Simulation summary

Calculations on Ag3O4 (P21/c) with PBEsol yield a lattice parameter a of 3.611 angstrom, a unit-cell parameter b of 9.169 angstrom and a cell length c of 5.620 angstrom. When it is measured, a = 3.579, b = 9.208, c = 5.677 Å (X-ray diffraction, on the paper's own axes). Calculations on Cu-site Zn in sulvanite-type copper tantalum sulfide (dopant: Zn, 16.7%) with PBEsol yield a lattice parameter a of 5.462 angstrom and an atomic volume change ΔΩ/Ω_0 of 0.771 %. Calculations on AuAlTe₂ (Cm) with PBEsol yield a lattice parameter a of 7.726 angstrom, a unit-cell parameter b of 4.462 angstrom, a cell length c of 7.457 angstrom, a ρ of 6.596 g/cm³, a mean nearest-neighbour (NN) spacing of 2.636 angstrom and an avg. distance from Al to its 4 NNs of 2.721 angstrom. With PBE, we obtain for Hf2ZrC3 (P-3m1) a lattice parameter a of 3.303 angstrom, a cell length c of 8.093 angstrom, a ρ of 10.52 g/cm³, a mean nearest-neighbour (NN) spacing of 2.332 angstrom and a minimum nearest-neighbour distance of 2.328 angstrom. Calculations on C-site F in Nb₄WCN₄ (P3m1) (1/4 substitution) with r2SCAN yield a lattice parameter a of 2.949 angstrom, a cell length c of 14.44 angstrom, a ⟨d_NN⟩ (dopant site, 6-fold coordination) of 2.303 angstrom and an atomic volume change ΔΩ/Ω_0 of 0.328 %. With r2SCAN, we obtain for ordered Hf₀.₅Ti₀.₅O₂ (Pmma) a lattice parameter a of 3.894 angstrom, a unit-cell parameter b of 3.882 angstrom, a cell length c of 10.04 angstrom, a ρ of 6.356 g/cm³, a mean nearest-neighbour (NN) spacing of 1.983 angstrom and a minimum nearest-neighbour distance of 1.947 angstrom. In the lab, Hf0.5Ti0.5O2 (Pbcn) shows a density of 7.21 g/cm³. With PBEsol, we obtain for BeNi (P4/mmm) ((001) biaxial strain, ε_∥ = -0.8%) a lattice parameter a of 2.563 angstrom and a cell length c of 2.618 angstrom. Calculations on As-site P (site 1 of 2) in ordered In₀.₅Al₀.₅As₀.₂₅Sb₀.₇₅ (Pm) (1/4 substitution) with r2SCAN yield a lattice parameter a of 8.857 angstrom, a unit-cell parameter b of 4.408 angstrom, a cell length c of 12.38 angstrom, a ⟨d_NN⟩ (dopant site, 4-fold coordination) of 2.534 angstrom and an atomic volume change ΔΩ/Ω_0 of -0.648 %. Calculations on F substituting for O in rutile-type ZrO2 (P42/mnm) (1 in 16) with r2SCAN yield a lattice parameter a of 4.892 angstrom, a cell length c of 3.262 angstrom, a ⟨d_NN⟩ (dopant site, 3-fold coordination) of 2.286 angstrom and an atomic volume change ΔΩ/Ω_0 of 1.162 %. With PBEsol, we obtain for Cd₂ZnS₃ (F222) a lattice parameter a of 5.641 angstrom, a unit-cell parameter b of 5.643 angstrom, a cell length c of 17.20 angstrom, a ρ of 4.686 g/cm³, a mean nearest-neighbour (NN) spacing of 2.431 angstrom and an avg. distance from Cd to its 4 NNs of 2.514 angstrom. Calculations on Hf4CN3 (Pm-3m) with PBE yield a lattice parameter a of 4.562 angstrom. With PBEsol, we obtain for ordered Si₀.₅Ge₀.₅ (P-6m2) a lattice parameter a of 3.922 angstrom and a cell length c of 12.86 angstrom. Calculations on rock-salt tin(II) selenide with PBEsol yield a lattice parameter a of 5.951 angstrom, a ρ of 6.229 g/cm³, a mean nearest-neighbour (NN) spacing of 2.976 angstrom and a minimum nearest-neighbour distance of 2.976 angstrom. Experiment gives it a = 6.02 Å (halite, 298 K). Experiment gives SnSe (orthorhombic, Pnma) a density of 6.18 g/cm³. Calculations on Co-site Fe in half-Heusler MnCoTe (1/8 substitution) with PBEsol yield a lattice parameter a of 5.766 angstrom, a ⟨d_NN⟩ (dopant site, 8-fold coordination) of 2.495 angstrom and an atomic volume change ΔΩ/Ω_0 of -0.172 %. With PBE, we obtain for Hf-site Bi in HfZrCN (P4/mmm) (1/8 substitution) a lattice parameter a of 3.297 angstrom, a cell length c of 4.659 angstrom, a ⟨d_NN⟩ (dopant site, 6-fold coordination) of 2.449 angstrom and an atomic volume change ΔΩ/Ω_0 of 2.560 %. Calculations on Cs₂Tl₂Cl₃F₃ (R3m) with PBE yield a lattice parameter a of 7.472 angstrom and a cell length c of 18.14 angstrom. With rVV10, we obtain for NbWSe2Te2 (P-6m2) a lattice parameter a of 3.502 angstrom and a cell length c of 13.88 angstrom. With PBE, we obtain for O-site B in hausmannite (trimanganese tetroxide) (1/16 substitution) (remark: not the ground state) a lattice parameter a of 5.890 angstrom, a cell length c of 9.069 angstrom, a ⟨d_NN⟩ (dopant site, 3-fold coordination) of 2.024 angstrom and an atomic volume change ΔΩ/Ω_0 of -3.409 %. Calculations on Sn₄AsS₂Cl (Pm) with rev-vdW-DF2 yield a lattice parameter a of 4.578 angstrom, a unit-cell parameter b of 4.086 angstrom, a cell length c of 11.17 angstrom, a ρ of 5.163 g/cm³, a mean nearest-neighbour (NN) spacing of 2.669 angstrom and a ∠(a, c) of the conventional cell of 90.58 °. With PBEsol, we obtain for CaMgO₄ (P2₁/c) a lattice parameter a of 5.111 angstrom, a unit-cell parameter b of 5.013 angstrom, a cell length c of 5.168 angstrom, a ρ of 3.220 g/cm³, a mean nearest-neighbour (NN) spacing of 1.717 angstrom and a ∠(a, c) of the conventional cell of 91.15 °. With PBE, we obtain for Ca-site Zr in CaGaN (P4/nmm) (1/8 substitution) a lattice parameter a of 3.565 angstrom, a cell length c of 7.429 angstrom, a ⟨d_NN⟩ (dopant site, 5-fold coordination) of 2.272 angstrom and an atomic volume change ΔΩ/Ω_0 of -3.013 %. Calculations on rock-salt zinc(II) oxide with PBE yield a lattice parameter a of 4.338 angstrom, a ρ of 6.620 g/cm³, a mean nearest-neighbour (NN) spacing of 2.169 angstrom and a minimum nearest-neighbour distance of 2.169 angstrom. In experiments on ZnO (Fm-3m), a = 4.28 Å (powder, energy-dispersive synchrotron X-ray diffraction) and the density is 6.91 g/cm³ (rock salt). Calculations on Ca-site Cu in CaMgF₄ (I4₁md) (1/4 substitution) with r2SCAN yield a lattice parameter a of 6.814 angstrom, a cell length c of 6.562 angstrom, a ⟨d_NN⟩ (dopant site, 6-fold coordination) of 2.081 angstrom and an atomic volume change ΔΩ/Ω_0 of -4.254 %. With r2SCAN, we obtain for Zn-site In in ordered Mg₀.₅Zn₀.₅Se (P3m1) (1/9 substitution) a lattice parameter a of 4.146 angstrom, a cell length c of 6.743 angstrom, a ⟨d_NN⟩ (dopant site, 4-fold coordination) of 2.752 angstrom and an atomic volume change ΔΩ/Ω_0 of 2.355 %.